DFT results

DFT (PBE) run on CsCl-type ScAg finished: bulk modulus B = 81 GPa
DFT (PBEsol) run on MgZnO2 (space group P4/mmm), +0.75% biaxial strain in the (001) plane finished: min. optical phonon freq. at Γ (imag. as negative) = 180.5 1/cm, mean electronic dielectric constant ε∞ = 4.299, mean long-wavelength refractive index = 2.073, Δn (ne − no) = -0.004
DFT (PBE) run on TiSnSe₄, 2D sheet finished: electron work function = 5.8 eV
PW91 run on Cs₂GeBrI₅ (space group No. 107) finished: calculated bandgap = 0.0 eV
revTPSS run on Li₂Al₂SiGe₃O₁₂ (space group No. 1) finished: calculated bandgap = 3.8 eV
DFT (r2SCAN) run on Hf₂ZrCN (space group No. 160) finished: atomic volume = 15 A^3/atom
PBE+U run on Sr3Fe2O5F2 (space group I4/mmm) finished: lattice parameter a = 3.931 Å, c lattice constant = 21.62 Å [experiment: a = 3.908, c = 21.383 Å (powder XRD)]
DFT (PBEsol) run on LiFeHf₂O₆ (space group No. 38) (remark: not the ground state; doubtful) finished: orientationally averaged effective hole mass (harmonic average) = 1.894 mₑ